crystal & space group & system & experimental value & functional & remark & result \\
\hline
Pb3S2Se & Immm, orthorhombic & - & - & HSE06 & - & computed smallest direct gap 0.744 eV \\
SiGe & P1 & - & - & PBEsol & - & lattice constant a 3.935 Å; lattice constant b 6.799 Å; lattice constant c 6.803 Å \\
InGa2AsSb2 & P3m1 & (11-20) surface, 6.6 Å film & - & BLYP & - & electron affinity 3.94 eV \\
(100)-oriented HInO2 surface & Pmn2_1, orthorhombic & 9.9 Å film & - & r2SCAN & - & electron affinity 4.57 eV \\
ordered Mg0.5Zn0.5Se & R3m, rhombohedral & phosphorus atom occupying a selenium lattice site (next to 3 Mg and 1 Zn), 12.5% P & - & PBEsol & - & computed widest gap near the Fermi level 1.228 eV; computed gap between filled and empty levels 0.000 eV \\
matlockite-type BiOCl & - & - & smallest direct gap = 3.5 eV (298 K, optical absorption) & HSE06@PBE & - & computed smallest direct gap 4.109 eV \\
Ga6Te3Se2S & - & two-dimensional (2D) nanosheet & - & PBE & - & computed band gap 1.13 eV \\
(010)-oriented TaNbO5 surface & P2_1/m, monoclinic & 7.7 Å film & - & r²SCAN+D3(BJ)-ATM & - & ionization potential 6.75 eV \\
ordered In0.5Ga0.5Se & P-3m1, trigonal & - & - & LDA & doubtful: the gap is so narrow that the bands may be inverted & electron effective mass 0.05 m_e \\
(0001)-oriented Ni9Al2Ge surface & P-3m1, trigonal & 12.2 Å film & - & r2SCAN & doubtful: it includes the strain energy of another functional's geometry & surface energy 2.17 J/m2 \\
NiBrI & R3m, rhombohedral & selenium atom occupying an iodine lattice site, 1 in 8 & - & PBE+D3(BJ) & - & lattice constant a 3.735 Å; lattice constant c 18.26 Å; mean distance from the doped site to its 3 nearest neighbours 2.417 Å; change in volume per atom -2.595 % \\
rhombohedral Sb2Se3 & R-3m, rhombohedral & two-dimensional (2D) nanosheet, 2 layers & Sb2Se3 (orthorhombic, Pbnm setting, Pnma): ionisation energy = 5.13 eV ((100) face, XPS valence band edge and secondary electron cut-off) & r²SCAN+D3(BJ) & - & ionization potential 5.34 eV \\
(11-20)-oriented ordered In0.5Al0.5P0.5Sb0.5 surface & R3m, rhombohedral & 4.3 Å film & - & HSE06@PBE & - & computed band gap 2.29 eV \\
(110)-oriented NaCl-type KH surface & - & 11.9 Å film & - & HSE06 & - & computed smallest direct gap 3.825 eV \\
bct Sn & I4/mmm & (100) surface, 9.9 Å film & - & PBEsol & - & mean distance to the nearest neighbour 3.184 Å; distance between the film's outermost nuclei 7.676 Å; shortest distance between two atoms 3.156 Å \\
(11-20)-oriented AlN surface & - & 6.2 Å film & - & PBEsol & - & surface energy 2.41 J/m2 \\
(11-20)-oriented MgSnN2 surface & R3m, rhombohedral & 5.1 Å film & - & LDA & - & ionization potential 5.19 eV \\
(10-10)-oriented hexagonal CaLi2 surface & - & 15.9 Å film & - & PBEsol & - & mean distance to the nearest neighbour 3.189 Å; distance between the film's outermost nuclei 14.04 Å; shortest distance between two atoms 3.002 Å \\
(110)-oriented CsCl-type RuAl surface & - & 8.4 Å film & - & LDA & - & work function 4.98 eV \\
(11-20)-oriented GaAlNP surface & P3m1, trigonal & 6.9 Å film & - & RPBE & - & computed smallest direct gap 1.630 eV \\
TiRu2Al & P4/mmm, tetragonal & - & - & PBEsol & - & volume 13.7 Å³/atom \\
AlBN2 & Pmc2_1, orthorhombic & - & - & PBE & - & volume 8.2 Å³/atom \\
Li & Fm-3m & (110) surface, 7.6 Å film & Li (phase not stated): work function = 2.9 eV (polycrystal, flagged as not well substantiated, field emission) & PBE & - & work function 2.36 eV \\
In2Ga3As5 & Cm & Cd substituting for In (site 2 of 2), 1 in 6 & - & revPBE & doubtful: it includes the strain energy of another functional's geometry & substitution energy 0.71 eV \\
(11-20)-oriented PbCdSe2 surface & R-3m, rhombohedral & 8.3 Å film & - & PBEsol & - & ionization potential 4.85 eV \\
Sc3CoC4 & Immm & - & volume = 11.11 Å³/atom (293 K, diffraction) & PET-OMat-S (machine-learned potential) & - & volume 11.1 Å³/atom \\
MgCd3Pb2O8 & R-3m & - & - & LDA & - & energy of mixing from Cd2PbO4 and Mg2PbO4 in the Fd-3m structure 22.13 meV/atom \\
thortveitite-type Mg2As2O7 & - & phosphorus atom occupying an oxygen lattice site (site 2 of 3), 4.76% P & - & PBE & - & lattice constant a 6.827 Å; lattice constant b 8.674 Å; lattice constant c 4.942 Å; mean distance from the doped site to its 2 nearest neighbours 2.243 Å; change in volume per atom 4.320 % \\
YLuSe2F2 & R-3m, rhombohedral & - & - & PBEsol & - & electron effective mass 0.51 m_e \\
ordered Sn0.5Ge0.5S & - & aluminum atom occupying a tin lattice site in a sheet, 12.5% Al & - & PBE & - & height between the outermost atoms 8.748 Å; mean distance from the doped site to its 3 nearest neighbours 2.368 Å; change in area per atom -2.310 % \\
ordered RuGe0.25Si0.75 & R3, rhombohedral & - & - & HSE06@PBE & - & computed widest gap near the Fermi level 0.686 eV; computed gap between filled and empty levels 0.686 eV \\
Mg4P2Se & P4/mmm, tetragonal & bismuth atom occupying a magnesium lattice site (next to 2 P and 2 Se), 1 in 16 & - & PBE & - & density of states within about 0.4 eV of the Fermi level 0.343 states/eV per atom \\